First-principles data

formula	symmetry	system	measured	theory	remark	result
La2N	#166	-	-	r²SCAN+D4	-	site magnetic moment (max.) 0.13 Bohr magnetons; μ_0M_s 0.13 T; magnitude of the spin polarization at the Fermi level 9 %
AuAsI	#2	-	-	r²SCAN+rVV10	-	formation energy -0.06 eV atom⁻¹
C6H8N4	#33	-	-	HSE06 hybrid DFT	-	theoretical bandgap energy 2.24 eV
(103) Zn2Pd2Ba surface	#139	-	-	RPBE	-	DFT-RPBE adsorption energy Ead of molecularly adsorbed O2 -2.31 eV
HfSr2O4	#138	-	-	r2SCAN meta-GGA	-	volume 15.2 Å^3/atom
AlGaMgO4	#91	Mg vacancy	-	the study of a defect (r²SCAN, against HSE06's band edges, with one trapped carrier's self-interaction removed)	-	mid-gap defect formation energy in the most favourable chemical-potential limit 2.44 eV
(101) Pt5TaTi2 surface	#72	-	-	r2SCAN meta-GGA	-	workfunction 4.79 eV
Ta36SrBa5O96	#5	-	-	r2SCAN meta-GGA	-	volume 13.1 Å^3/atom
WHfSi	#189	-	-	r2SCAN meta-GGA	-	volume 16.3 Å^3/atom
Pt3Rb2S4	#69	-	-	HSE06 hybrid DFT	-	magnetization M 0.00 μB/atom
HfSr4O6	#167	-	-	r²SCAN0	-	formation energy -3.22 eV atom⁻¹
(10-10) Mo4Zr9B surface	#194	-	-	RPBE	on the first side of (10−10), next to Zr	DFT-RPBE NH3 dissociation barrier relative to the adsorbed molecule 0.69 eV; NH3 dissociation TS energy (RPBE) -0.105 eV
Ga2Ca2Se2S3	#164	-	-	HSE06 hybrid DFT	-	theoretical smallest direct band-gap energy Eg,dir 1.90 eV; theoretical Eg^SOC 1.85 eV
(001) body-centered cubic magnesium metal surface	-	-	Mg (phase not stated): work function 3.66 eV (relatively uncertain value, photoemission)	r2SCAN meta-GGA	-	workfunction 3.45 eV
BiPd3	#51	-	-	r2SCAN meta-GGA	-	modulus of rigidity 30 GPa; Young's modulus 85 GPa
Rb4Ca3F10	I4/mmm	-	-	HSE06 hybrid DFT	-	theoretical bandgap energy 8.26 eV
η-Zn2Mg	#194	-	formation enthalpy -32.7 kJ/mol (298 K, tin solution calorimetry)	r2SCAN meta-GGA	-	formation energy -0.17 eV atom⁻¹
(0001) Zn3Tl2F8 surface	#166	-	-	r²SCAN+rVV10	-	ionization potential (IP) 6.26 eV
In6Cu6Sm	#71	-	-	r2SCAN meta-GGA	-	K0 97 GPa
orthorhombic Ca2Si	Pnma	-	-	r²SCAN+rVV10	-	elongation of the equilibrium crystal shape 1.02; flatness of the equilibrium crystal habit 1.025; Wulff area fraction of the main facet family 15 %; area-averaged γ of the equilibrium crystal shape (ECS) 0.92 J/m^2; formation energy of a 5 nm nanoparticle -0.361 eV atom⁻¹; sphericity of the Wulff shape 0.96
PbSb4Te7	#164	-	-	optB86b-vdW	-	magnetization M 0.00 μB/atom
Sn4AgSe8	#166	-	-	r²SCAN+rVV10	-	modulus of rigidity 24 GPa; Young's modulus 60 GPa
zinc telluride	#216	-	formation enthalpy -120 kJ/mol (cubic)	r²SCAN+rVV10	-	formation energy -0.53 eV atom⁻¹
WNbS4	#6	-	-	rev-vdW-DF2	-	volume 18.5 Å^3/atom